First-principles data

[r2SCAN meta-GGA] NbPdS2 [P63/mmc] (remark: metallic, and in good metals electrons carry most of the heat): bulk over shear modulus = 2.44, longitudinal sound speed = 5.38 km/s, transverse sound speed = 2.77 km/s, mean sound speed = 3.10 km/s, Debye temperature = 352 K, minimum lattice thermal conductivity = 0.89 W/(m K)
[r2SCAN meta-GGA] Ba3Ga2HfO8 [P-3m1]: bulk over shear modulus = 1.91, longitudinal sound speed = 5.28 km/s, transverse sound speed = 2.93 km/s, mean sound speed = 3.27 km/s, Debye temperature = 389 K, minimum lattice thermal conductivity = 0.99 W/(m K)
[r2SCAN meta-GGA] Zr2Pd4Pt3 [C2/m] (remark: metallic, and in good metals electrons carry most of the heat): bulk over shear modulus = 2.77, longitudinal sound speed = 4.67 km/s, transverse sound speed = 2.31 km/s, mean sound speed = 2.59 km/s, Debye temperature = 305 K, minimum lattice thermal conductivity = 0.81 W/(m K)
[r2SCAN+rVV10] cinnabar-type HgSe [P3221]: bulk over shear modulus = 1.81, longitudinal sound speed = 2.24 km/s, transverse sound speed = 1.26 km/s, mean sound speed = 1.40 km/s, Debye temperature = 141 K, minimum lattice thermal conductivity = 0.30 W/(m K); vs observed: HgSe (F-43m): Debye temperature = 151 K (from elastic constants, 10 MHz pulse-echo elastic constants)
[r2SCAN meta-GGA] PdZn15 [P-6m2] (remark: metallic, and in good metals electrons carry most of the heat): bulk over shear modulus = 2.16, longitudinal sound speed = 4.58 km/s, transverse sound speed = 2.45 km/s, mean sound speed = 2.74 km/s, Debye temperature = 338 K, minimum lattice thermal conductivity = 0.91 W/(m K)
[r2SCAN meta-GGA] LaPdAu11 [C2/m] (remark: metallic, and in good metals electrons carry most of the heat): bulk over shear modulus = 5.31, longitudinal sound speed = 3.18 km/s, transverse sound speed = 1.23 km/s, mean sound speed = 1.40 km/s, Debye temperature = 156 K, minimum lattice thermal conductivity = 0.44 W/(m K)
[r2SCAN meta-GGA] Sc3NiAl2 [P4/mmm] (remark: metallic, and in good metals electrons carry most of the heat): bulk over shear modulus = 2.46, longitudinal sound speed = 6.00 km/s, transverse sound speed = 3.08 km/s, mean sound speed = 3.45 km/s, Debye temperature = 392 K, minimum lattice thermal conductivity = 0.98 W/(m K)
[r2SCAN+rVV10] RbI3 [Pnma]: bulk over shear modulus = 2.14, longitudinal sound speed = 2.05 km/s, transverse sound speed = 1.10 km/s, mean sound speed = 1.23 km/s, Debye temperature = 105 K, minimum lattice thermal conductivity = 0.19 W/(m K)
[r2SCAN meta-GGA] Mg6CuAg [I4/mmm] (remark: metallic, and in good metals electrons carry most of the heat): bulk over shear modulus = 1.92, longitudinal sound speed = 4.96 km/s, transverse sound speed = 2.75 km/s, mean sound speed = 3.06 km/s, Debye temperature = 339 K, minimum lattice thermal conductivity = 0.80 W/(m K)
[r2SCAN meta-GGA] Sr2Pd3Ge2 [C2/m] (remark: metallic, and in good metals electrons carry most of the heat): bulk over shear modulus = 2.40, longitudinal sound speed = 3.82 km/s, transverse sound speed = 1.98 km/s, mean sound speed = 2.21 km/s, Debye temperature = 235 K, minimum lattice thermal conductivity = 0.55 W/(m K)
[r2SCAN meta-GGA] LuAP (LuAlO3): bulk over shear modulus = 1.72, longitudinal sound speed = 6.85 km/s, transverse sound speed = 3.92 km/s, mean sound speed = 4.35 km/s, Debye temperature = 603 K, minimum lattice thermal conductivity = 1.8 W/(m K)
[r2SCAN meta-GGA] BaAuIn2Al [I4mm] (remark: metallic, and in good metals electrons carry most of the heat): bulk over shear modulus = 1.89, longitudinal sound speed = 3.58 km/s, transverse sound speed = 1.99 km/s, mean sound speed = 2.22 km/s, Debye temperature = 223 K, minimum lattice thermal conductivity = 0.48 W/(m K)
[r2SCAN meta-GGA] Zn4OF6 [P6_3mc]: bulk over shear modulus = 3.83, longitudinal sound speed = 5.58 km/s, transverse sound speed = 2.45 km/s, mean sound speed = 2.77 km/s, Debye temperature = 379 K, minimum lattice thermal conductivity = 1.2 W/(m K)
[r2SCAN+rVV10] BiIn2Te4 [P4/nnc]: bulk over shear modulus = 1.36, longitudinal sound speed = 2.47 km/s, transverse sound speed = 1.50 km/s, mean sound speed = 1.66 km/s, Debye temperature = 150 K, minimum lattice thermal conductivity = 0.28 W/(m K)
[r2SCAN meta-GGA] YZr5Ru6 [Cmmm] (remark: metallic, and in good metals electrons carry most of the heat): bulk over shear modulus = 2.15, longitudinal sound speed = 5.65 km/s, transverse sound speed = 3.03 km/s, mean sound speed = 3.38 km/s, Debye temperature = 387 K, minimum lattice thermal conductivity = 0.96 W/(m K)
[r2SCAN meta-GGA] Li6Sr3Ta2O11 [Pmma]: bulk over shear modulus = 1.75, longitudinal sound speed = 5.74 km/s, transverse sound speed = 3.27 km/s, mean sound speed = 3.64 km/s, Debye temperature = 478 K, minimum lattice thermal conductivity = 1.3 W/(m K)